DFT results

When BaIrIn2 (Cmcm) at ambient pressure is measured, the volume is 25.71 Å³/atom (diffraction).
Task: estimate the LDA result for BaIrIn2 (Cmcm) (3 GPa).
Answer: volume 23.2 Å³/atom

Task: estimate the PBEsol result for Au3Ag (Pmm2) (remark: doubtful).
Answer: electronic density of states near the Fermi level (within about 0.2 eV) 0.319 states/eV per atom

Q: What does PBEsol give for ScTi4Ga5 (P4/mmm)?
A: The spin polarisation near the Fermi level is 6.29 % and the maximum local spin moment is 0.305 Bohr magnetons.

Task: estimate the r2SCAN result for CsRbK2Pt2Te4 (C2) ((010)-plane biaxial strain: +0.5%).
Answer: energy difference ΔE with respect to the unstrained lattice 0.369 meV per atom and average in-plane normal stress (+ tensile, − compressive) 0.333 GPa

Measurements on PbSnO3 (Fd-3m) find a volume of 15.39 Å³/atom (diffraction).
Q: What does r²SCAN+rVV10 give for PbSnO3 (R-3c)?
A: The volume is 13.4 Å³/atom.

As measured, Ti (P63/mmc) has a volume of 17.66 Å³/atom (diffraction).
Task: estimate the r²SCAN-L result for alpha-Ti.
Answer: volume 17.3 Å³/atom

Task: estimate the MACE-MPA-0 (machine-learned potential) result for FePtNi14 (Amm2).
Answer: volume 11.3 Å³/atom

Q: What does r²SCAN+D3(BJ) give for C (I4/mmm)?
A: The electronic density of states near the Fermi level (within about 0.2 eV) is 0.382 states/eV per atom and the avg. Fermi velocity v_F is 8.407 10⁵ m/s.

Q: What does PBEsol give for Pt4Cu3Al (I4/mmm) ((001)-plane biaxial strain: +1%)?
A: The volume is 13.5 Å³/atom.

Task: estimate the r²SCAN+D4 result for CaZnAsI (R-3m) (+5.4% shear strain between [1-100] and [0001]).
Answer: theoretical band-gap energy 1.05 eV

Q: What does r2SCAN give for Ni6ZnIn (P-6m2) (alternating spin-up and spin-down (0001) planes)?
A: The D_calc is 9.258 g/cm³ and the mean nearest-neighbour distance is 2.495 angstrom.

Q: What does r²SCAN+D3(BJ) give for HfSn2S6 (C2/m)?
A: The mean distance between the tin site and the 6 closest atoms is 2.567 angstrom.

Q: What does MVS give for In3Al2GaN5As (Cm) (-1% uniaxial strain along [010])?
A: The electronic density of states near the Fermi level (within about 0.4 eV) is 0.070 states/eV per atom.

Experimentally, unstrained SiO2 (P42/mnm) has an optical gap of 8.75 eV (single crystal, 290 K, optical absorption threshold).
Q: What does PBEsol give for SiO2 (P21/c) (-3% (001) biaxial strain, out-of-plane dimension fixed)?
A: The theoretical direct band gap is 5.784 eV.

Task: estimate the GFN1-xTB (tight binding) result for Si7C (Pm).
Answer: electronic density of states near the Fermi level (within about 0.2 eV) 0.050 states/eV per atom

Q: What does HSE06 give for ZrNbSe2Te2 (P3m1) (remark: doubtful: it includes the strain energy of another functional's geometry)?
A: The enthalpy of formation is -0.97 eV/atom.